Simulation summary

[r²SCAN] Ca4Rh7Bi6 in #229: magnetic moment = 0.00 μB per atom
[r2SCAN, at 300 K with vibrations] dicobalt boride in #140: volume at 300 K with vibrations by r2SCAN = 8.70 Å³ per atom; vs measured: volume = 8.85 Å³/atom (diffraction)
[r²SCAN] SrCaGe in Pnma, (100) surface: ionization energy = 2.25 eV
[r²SCAN] Mn6CoRu in #65: largest atomic moment = 3.64 μB, magnetisation = 0.96 T, size of the spin polarisation at Fermi level = 3 %, lead of parallel spins over the best other order = -286 meV per magnetic atom
[r²SCAN] Mg2SnGeN4 in #31: magnetic moment = 0.00 μB per atom
[r²SCAN] magnesium silicofluoride in #148: density = 3.08 g/cm³, energy above competing phases = -60 meV/atom, cohesive energy = 5.07 eV/atom
[HSE06] Cs4AsH in #47: density = 2.63 g/cm³, energy above competing phases = 338 meV/atom
[r²SCAN] GdAlF6 in #225 (remark: the magnetic order is undecided): largest atomic moment = 6.85 μB, magnetisation = 0.63 T, lead of parallel spins over the best other order = 0.0 meV per magnetic atom
[r²SCAN] Mn3Ir in P63/mmc: magnetic moment = 1.00 μB per atom
[r²SCAN] TmGaAl in P-62m, no spin: formation energy = -0.60 eV per atom
[r2SCAN+rVV10] CuInSiTe4 in #82: shear modulus = 21 GPa, Young's modulus = 53 GPa
[r²SCAN] ScMgCo4B4 in P4/mmm: formation energy = -0.38 eV per atom
[GW (G₀W₀@r2SCAN)] RbTlGeS3 in #12: calculated band gap = 3.26 eV
[diffusion Monte Carlo on cohesion (with LDA's fixed nodes, against r2SCAN)] parawollastonite (CaSiO3) in P21/c: correction by diffusion Monte Carlo to the cohesive energy = -0.06 eV per atom
[the RPA on a reaction (on r2SCAN's orbitals)] dicobalt nitride in #58: energy given off on taking up solid S by the RPA = 1.19 eV per S atom
[r2SCAN+rVV10] ZnAl4As4Se in #160: volume = 22.7 Å³ per atom
[r²SCAN] Nd2MnGa6 in #225, (311) slab: work function = 3.78 eV
[r²SCAN] CuNiSe2 in P-1: density = 6.47 g/cm³, energy above competing phases = 33 meV/atom, cohesive energy = 3.66 eV/atom, states at Fermi level = 0.37 per eV per atom
[r²SCAN] AgMg2AlSe4 in I-42m: bulk modulus = 54 GPa
[r²SCAN] Zr5Pb3O in P63/mcm: volume = 20.5 Å³ per atom
[r2SCAN+rVV10] K3Ag3Bi2 in R-3m: density = 5.75 g/cm³, energy above competing phases = 6 meV/atom, cohesive energy = 2.48 eV/atom
[r2SCAN+rVV10] KAlTe2 in #140: shear modulus = 16 GPa, Young's modulus = 39 GPa
[r²SCAN] Ru2O5 in #15, (301) slab: surface energy = 1.14 J/m²
[PBEsol] Hf5AgSn3 in #193: density = 12.19 g/cm³, energy above competing phases = 7 meV/atom, states at Fermi level = 0.70 per eV per atom